Simulation summary

vdW-DF3-opt2 predicts that Mg3Te2S (Cc) (at 0.5 GPa) has a V/N of 29.2 Å³/atom.
r2SCAN meta-GGA gives FH2MgRb (P4/mmm) (+2.25% [110] uniaxial strain) a V/N of 13.9 Å³/atom.
LAK predicts that ZrZnSn (P63/mmc) has a DOS within ~0.2 eV of EF of 0.689 states/eV per atom.
HSE06 hybrid DFT gives Mg4NbO5 (I4/m) a V/N of 9.8 Å³/atom.
r2SCAN+rVV10 gives Hf2Ta3NbN6 (P-6m2) (remark: doubtful: it includes the strain energy of another functional's geometry) a heat of formation of -1.54 eV atom⁻¹.
LDA (VWN) predicts that GeSiZr4 (I422) (-3% biaxial strain parallel to (100)) has a DOS within ~0.2 eV of EF of 0.482 states/eV per atom.
HSE12 predicts that Cu2P2Zr (P-3m1) (lattice fixed to that of Cu2ZrAs2) (remark: without LO-TO splitting) has a maximum zone-center phonon frequency (no LO-TO splitting) of 295 cm^-1.
r2SCAN meta-GGA gives tetragonal AGS (+1.5% [001] uniaxial strain) a V/N of 21.6 Å³/atom. Experimentally, unstrained AgGaS2 (I-42d) has a volume of 21.30 Å³/atom (diffraction).
HSE06+BSE predicts that CsI4K2Na (P2/m) has a n(589 nm) with excitonic effects of 1.970.
DFT (PBEsol) gives CaScCu2Pb2 (P-3m1) a lowest optical-branch frequency at the BZ center (negative for an imaginary mode) of 59.26 cm^-1.
optB86b-vdW predicts that LiMg2NTe (P4/mmm) (remark: doubtful: it includes the strain energy of another functional's geometry) has a heat of formation of -0.87 eV atom⁻¹.
rVV10 gives B2NP (Amm2) (remark: doubtful: the cell and its end members may not have kept one structure) an energy relative to the composition-weighted average of BN and BP in their Fmm2 forms of 397.8 meV/atom.
PET-OMAD-S (machine-learned potential) predicts that NiRh3Si8 (Pm-3m) has a polycrystalline shear modulus in the Voigt-Reuss-Hill approximation of 43.24 GPa, a Young's modulus (Voigt–Reuss–Hill average) of 119.1 GPa, a Γ-point frequency of the computational cell's topmost phonon branch of 394.2 cm^-1, an energy relative to the composition-weighted average of NiSi2 and RhSi2 in their Fm-3m forms of -22.97 meV/atom, a νH of 0.377 and a polycrystalline P-wave velocity of 6.195 km s⁻¹.
r2SCAN meta-GGA gives CoSrZn6 (P4/mmm) a V/N of 18.1 Å³/atom.
r2SCAN meta-GGA gives S2Sc (C2/m) (lattice fixed to that of LuS2) an avg. NN distance rNN of 2.442 Å and a Sc-site bond length averaged over the 7 nearest neighbours of 2.741 Å.
PET-OMAD-S (machine-learned potential) gives PdPt3 (I4/mmm) (under biaxial strain of +3% in the (001) plane, other dimensions fixed) a total energy per atom referenced to zero strain of 38.77 meV/atom and an average in-plane normal stress (+ tensile, − compressive) of 13.23 GPa.
DFT (PBEsol) predicts that Cs2La2ZnCdSe6 (Amm2) has a V/N of 32.4 Å³/atom.
HSE06 hybrid DFT predicts that AsGaInP (P-4m2) has an a of 4.084 Å, a c-axis length of 11.63 Å, a mass density of 4.972 g/cm³, an avg. NN distance rNN of 2.479 Å, a shortest P–neighbor distance in the first coordination shell of 2.416 Å and a first-shell P bond distance (max.) of 2.546 Å.
rigid-ion Morse (force field) predicts that two-layer pseudowollastonite (CaSiO3) (C2/c) (-1.2% uniaxial strain along [001]) has a total energy per atom referenced to zero strain of 0.438 meV/atom and a uniaxial tensile stress (negative in compression) of -0.818 GPa.
DFT (PBEsol) gives Al7Pt (Fmmm) a V/N of 15.4 Å³/atom.
PET-OMat-S (machine-learned potential) predicts that K4SSe (P4/mmm) has a bulk modulus B0 of 18 GPa.
r2SCAN+rVV10 predicts that Ca2N2Ni (I4/mmm) has a net magnetic moment μ of 0.00 Bohr magnetons per atom.
r2SCAN+D3(BJ) gives Hf3S5Te3Zr (P3m1) a DOS within ~0.4 eV of EF of 0.220 states/eV per atom.
r2SCAN meta-GGA predicts that F6H3K2Na (C2/m) has a heat of formation of -2.40 eV atom⁻¹.